Computed values

Boltzmann equation in PET-MAD, on a structure that the potential relaxed and DFT didn't predicts that La2GeI2 (space group #166) (temperature: 300) has an off-diagonal fraction κOD/κL at 300 K (phonon Boltzmann transport, MLFF) of 1 %, a proportion of heat-carrying phonon scattering due to 4-phonon interactions at 300 K (Peierls-Boltzmann equation, machine-learning force field) of 9 % and a phonon mean free path at 50% cumulative lattice thermal conductivity at 300 K (BTE, machine-learning potential) of 40.9 nm.
Boltzmann equation in PET-MAD, on a structure that the potential relaxed and DFT didn't predicts that SrB2O4 (space group C2/c) (temperature: 300) has an off-diagonal fraction κOD/κL at 300 K (phonon Boltzmann transport, MLFF) of 7 %, a proportion of heat-carrying phonon scattering due to 4-phonon interactions at 300 K (Peierls-Boltzmann equation, machine-learning force field) of 25 % and a phonon mean free path at 50% cumulative lattice thermal conductivity at 300 K (BTE, machine-learning potential) of 5.8 nm.
Boltzmann equation in PET-MAD, on a structure that the potential relaxed and DFT didn't predicts that Li2Zn3Mo4N8 (space group P-3m1) (temperature: 300) has an off-diagonal fraction κOD/κL at 300 K (phonon Boltzmann transport, MLFF) of 1 %, a proportion of heat-carrying phonon scattering due to 4-phonon interactions at 300 K (Peierls-Boltzmann equation, machine-learning force field) of 9 %, a phonon mean free path at 50% cumulative lattice thermal conductivity at 300 K (BTE, machine-learning potential) of 28.3 nm, a κL along a at 300 K (MLIP, BTE) of 34.10 W/(m·K), a κL along b at 300 K (BTE, MLIP) of 34.10 W/(m·K) and a κL along c at 300 K (MLIP-BTE) of 3.12 W/(m·K).
Boltzmann equation in PET-MAD, on a structure that the potential relaxed and DFT didn't gives LaTlSe4 (space group #85) (temperature: 300) an off-diagonal fraction κOD/κL at 300 K (phonon Boltzmann transport, MLFF) of 18 %, a proportion of heat-carrying phonon scattering due to 4-phonon interactions at 300 K (Peierls-Boltzmann equation, machine-learning force field) of 13 % and a phonon mean free path at 50% cumulative lattice thermal conductivity at 300 K (BTE, machine-learning potential) of 8.6 nm.
Boltzmann equation in PET-MAD, on a structure that the potential relaxed and DFT didn't gives wakefieldite (yttrium vanadate) (temperature: 300) an off-diagonal fraction κOD/κL at 300 K (phonon Boltzmann transport, MLFF) of 4 %, a proportion of heat-carrying phonon scattering due to 4-phonon interactions at 300 K (Peierls-Boltzmann equation, machine-learning force field) of 9 %, a phonon mean free path at 50% cumulative lattice thermal conductivity at 300 K (BTE, machine-learning potential) of 22.6 nm, a κL along a at 300 K (MLIP, BTE) of 7.33 W/(m·K), a κL along b at 300 K (BTE, MLIP) of 7.33 W/(m·K) and a κL along c at 300 K (MLIP-BTE) of 12.94 W/(m·K). When it is measured, the thermal conductivity is 8.9 W/(m K) (in the basal plane, 295 K, quasi-one-dimensional flash method) and the thermal conductivity is 12.1 W/(m K) (along c, 295 K, quasi-one-dimensional flash method).
Boltzmann equation in PET-MAD, on a structure that the potential relaxed and DFT didn't gives Pd3Rb2S4 (space group #70) (temperature: 300) an off-diagonal fraction κOD/κL at 300 K (phonon Boltzmann transport, MLFF) of 8 %, a proportion of heat-carrying phonon scattering due to 4-phonon interactions at 300 K (Peierls-Boltzmann equation, machine-learning force field) of 15 % and a phonon mean free path at 50% cumulative lattice thermal conductivity at 300 K (BTE, machine-learning potential) of 6.9 nm.
Boltzmann equation in PET-MAD, on a structure that the potential relaxed and DFT didn't predicts that ScZn2LiS4 (space group #164) (temperature: 300) has an off-diagonal fraction κOD/κL at 300 K (phonon Boltzmann transport, MLFF) of 10 %, a proportion of heat-carrying phonon scattering due to 4-phonon interactions at 300 K (Peierls-Boltzmann equation, machine-learning force field) of 13 % and a phonon mean free path at 50% cumulative lattice thermal conductivity at 300 K (BTE, machine-learning potential) of 8.0 nm.
Boltzmann equation in PET-MAD, on a structure that the potential relaxed and DFT didn't predicts that spinel Rh2MgO4 (temperature: 300) has an off-diagonal fraction κOD/κL at 300 K (phonon Boltzmann transport, MLFF) of 1 %, a proportion of heat-carrying phonon scattering due to 4-phonon interactions at 300 K (Peierls-Boltzmann equation, machine-learning force field) of 5 % and a phonon mean free path at 50% cumulative lattice thermal conductivity at 300 K (BTE, machine-learning potential) of 173.1 nm.